{"formula": "MnHf₃NbTa", "sg": "R3m", "xc": "PW91", "mean density of states in a window of roughly ±0.2 eV centred on E_F [states/eV per atom]": 0.806}
{"formula": "Hg₄SeTe₃", "sg": "P4̄3m", "case": "[111] axis strained uniaxially by -2.4%", "xc": "PBE+D3", "strain energy per atom [meV/atom]": 2.308, "axial stress under uniaxial loading (tensile positive) [GPa]": -1.024}
{"formula": "AlB2-type TaB₂", "sg": "P6/mmm", "xc": "DFT-PBE", "frequency of the lowest Γ-point optical mode (negative values denote imaginary frequencies) [cm⁻¹]": 401.6}
{"formula": "Ti₂CaBaO₆", "sg": "Cm", "xc": "WC", "calculated minimum direct energy gap [eV]": 2.428}
{"formula": "delafossite InAgO₂", "observed": "highest zone-centre phonon 614 cm⁻¹ (3-layer polytype, powder, Raman)", "xc": "SevenNet-0 (machine-learned potential)", "remark": "without LO-TO splitting", "highest Γ-point phonon frequency [cm⁻¹]": 545}
{"formula": "Zn₅Sr", "sg": "P6/mmm", "xc": "DFT (r2SCAN)", "remark": "doubtful: it includes the strain energy of another functional's geometry", "formation energy per atom [eV atom⁻¹]": -0.2}
{"formula": "Sc₂LuLaO₆", "sg": "R3", "xc": "RPBE", "m_h* (harmonic average over directions) [m_e]": 2.304}
{"formula": "AlGa₄InN₆", "sg": "P3m1", "case": "[0001] axis strained uniaxially by -1%", "xc": "PBE0@PBE", "calculated band-gap energy [eV]": 3.0}
{"formula": "Sn₂NbS₃Se₃", "sg": "P3m1", "case": "pressure: 0.5 GPa", "xc": "DFT-PBE", "mean density of states in a window of roughly ±0.2 eV centred on E_F [states/eV per atom]": 0.263}
{"formula": "Al₃GaN₄", "sg": "P3m1", "case": "under biaxial strain of -1.5% in the (0001) plane", "xc": "PW91", "effective mass of electrons [m_e]": 0.28}
{"formula": "Mn", "sg": "Fm3̄m", "observed": "Mn (I-43m): volume 12.20 Å³/atom (diffraction)", "xc": "DFT (LDA)", "remark": "doubtful", "V/N [A^3/atom]": 10}
{"formula": "Ni₂Pt", "sg": "P3̄m1", "xc": "DFT-PBE", "net magnetic moment μ [μ_B/atom]": 0.5}
{"formula": "TaAgAl2", "sg": "I4/mmm", "xc": "PET-OMat-S (machine-learned potential)", "shear modulus (VRH average) [GPa]": 44.04, "VRH-averaged elastic modulus E [GPa]": 117.9, "elastic constant C11 [GPa]": 201.0, "elastic constant C12 [GPa]": 72.41, "elastic constant C13 [GPa]": 100.6, "elastic constant C33 [GPa]": 150.2}
{"formula": "Ca₂NI", "sg": "R3̄m", "case": "-3% strain along [112̄0], no Poisson relaxation", "xc": "HSE06@PBE", "calculated minimum direct energy gap [eV]": 3.481}
{"formula": "Pt2Ge", "sg": "P63/mmc", "xc": "SCAN", "V/N [A^3/atom]": 15}
{"formula": "Li2ClBr", "sg": "P3m1", "case": "+1% biaxial strain in the (0001) plane", "xc": "DFT (r2SCAN)", "remark": "without LO-TO splitting", "highest Γ-point phonon frequency [cm⁻¹]": 364}
{"formula": "NiPtFe₂", "sg": "I4/mmm", "xc": "LAK", "mean density of states in a window of roughly ±0.2 eV centred on E_F [states/eV per atom]": 0.531, "avg. Fermi velocity v_F [10⁵ m/s]": 5.428, "spin polarisation of the electronic states near the Fermi level [%]": -54.47, "max. atomic spin moment m_s [Bohr magnetons]": 3.100}
{"formula": "Mo3S5Te", "case": "sheet", "xc": "HSE06@PBE", "calculated band-gap energy [eV]": 2.1}
{"formula": "ScCuSi₂O₆", "sg": "C2/c", "xc": "MACE-MPA-0 (machine-learned potential)", "remark": "without LO-TO splitting", "highest Γ-point phonon frequency [cm⁻¹]": 1051}
{"formula": "HgSrF₃", "sg": "R3c", "xc": "hybrid DFT (HSE06)", "calculated band-gap energy [eV]": 0.0}
{"formula": "cubic SnBaO₃", "case": "ε_biax = +2.4% in the (110) plane, all other strains zero", "xc": "rigid-ion Morse (force field)", "frequency of the lowest Γ-point optical mode (negative values denote imaginary frequencies) [cm⁻¹]": 123.8}
{"formula": "Nb₄BCO₂", "sg": "P3̄m1", "xc": "SevenNet-0 (machine-learned potential)", "remark": "without LO-TO splitting", "highest Γ-point phonon frequency [cm⁻¹]": 642}
{"formula": "NbTaNa₂O₆", "sg": "R3", "xc": "SevenNet-0+D3(BJ) (machine-learned potential)", "remark": "without LO-TO splitting", "highest Γ-point phonon frequency [cm⁻¹]": 914}
{"formula": "AlRhCo", "sg": "P3m1", "xc": "DFT-PBEsol", "formation energy per atom [eV atom⁻¹]": -0.2}
{"formula": "Sb₂Se₂Te", "case": "2D form", "xc": "rev-vdW-DF2", "remark": "doubtful", "electron affinity χ [eV]": 3.5}
{"formula": "ZnMg₇O₈", "sg": "P2/m", "xc": "DFT-PBEsol", "m_h* (harmonic average over directions) [m_e]": 2.307}
{"formula": "Ga₄InAs₅", "sg": "R3m", "xc": "GFN1-xTB (tight binding)", "shear modulus (VRH average) [GPa]": 25.71, "VRH-averaged elastic modulus E [GPa]": 67.22, "elastic constant C11 [GPa]": 95.52, "elastic constant C12 [GPa]": 40.42, "elastic constant C13 [GPa]": 35.86, "elastic constant C33 [GPa]": 107.9}
{"formula": "Ta₂SrNaO₆", "sg": "Cmmm", "case": "under biaxial strain of +2% in the (001) plane", "xc": "DFT (LDA)", "mean density of states in a window of roughly ±0.2 eV centred on E_F [states/eV per atom]": 0.167, "strain energy per atom [meV/atom]": 8.246, "avg. in-plane stress (+ = tension) [GPa]": 5.785}
{"formula": "SrPbPI", "sg": "R3m", "xc": "GLLB-SC", "calculated minimum direct energy gap [eV]": 2.660}
{"formula": "CoFeLi₂P₂", "sg": "P4̄m2", "case": "under biaxial strain of +0.5% in the (001) plane", "xc": "CHGNet 0.3.0 (machine-learned potential)", "strain energy per atom [meV/atom]": 0.136, "avg. in-plane stress (+ = tension) [GPa]": 0.515}
{"formula": "Al₄As₃P", "sg": "P4̄3m", "xc": "DFT-PBE", "remark": "without LO-TO splitting", "highest Γ-point phonon frequency [cm⁻¹]": 385}
{"formula": "AlGaAs₂", "sg": "P3m1", "case": "under biaxial strain of +0.75% in the (0001) plane", "xc": "DFT-PBEsol", "calculated band-gap energy [eV]": 0.7}